Calculated properties

Al2CS (R3m), (11-20) surface, 5.1 Å film; PBE; E_vac − E_F: 3.60 eV
(010)-oriented TiIrSi₂ surface (P2₁/m), 4.0 Å thick; PBEsol; E_vac − E_F: 4.92 eV
Li2RhPtGa4 (R-3m), (10-10) surface, 6.3 Å film; r²SCAN; E_vac − E_F: 4.16 eV
(001)-oriented ZrTa₂C₃ surface (Immm), 14.5 Å thick; PBE; E_vac − E_F: 4.23 eV
(10-10)-oriented ZrTi₂N₃ surface (P-3m1), 5.3 Å thick; PW91; E_vac − E_F: 3.61 eV
(100)-oriented PbRuO₄ surface (P-42₁m), 9.5 Å thick; LDA; E_vac − E_F: 5.65 eV
CoNiSi2 (Pmm2), (110) surface, 8.7 Å film; PBE; E_vac − E_F: 4.89 eV
In, (110) film, about 15 Å thick, with Sn for the outermost In; PBE; E_vac − E_F: 4.20 eV
(100)-oriented D022 VNi₃ surface, 8.7 Å thick; r²SCAN; E_vac − E_F: 4.76 eV
(100)-oriented C38-type manganese aluminum germanide surface, 9.6 Å thick; optB86b-vdW; E_vac − E_F: 4.69 eV
(100)-oriented WSnO₄ surface (Cmmm), 10.2 Å thick; PBEsol; E_vac − E_F: 5.18 eV
(001)-oriented Mg₂Ag₅ surface (C2/m), 19.8 Å thick; PBE; E_vac − E_F: 3.97 eV
NbSe₂ (niobium(IV) selenide), ultrathin sheet; PBE; E_vac − E_F: 5.59 eV
PbCrO₄ (lead(II) chromate) (Cmmm), (010) facet, 6.7 Å thick; PBEsol; E_vac − E_F: 5.95 eV
(110)-oriented B2 nickel monoaluminide surface, 4.1 Å thick; PBE; E_vac − E_F: 4.75 eV [lab value: work function = 4.81 eV (CsCl structure (B2), (110) face, photoemission low-energy cutoff)]
(110)-oriented Fe₂CoNi surface (P4/mmm), 8.1 Å thick; BLYP (remark: doubtful: the cells may differ in a second way, such as a distortion that only some of them made, so their differences needn't come from the stated change); E_vac − E_F: 4.25 eV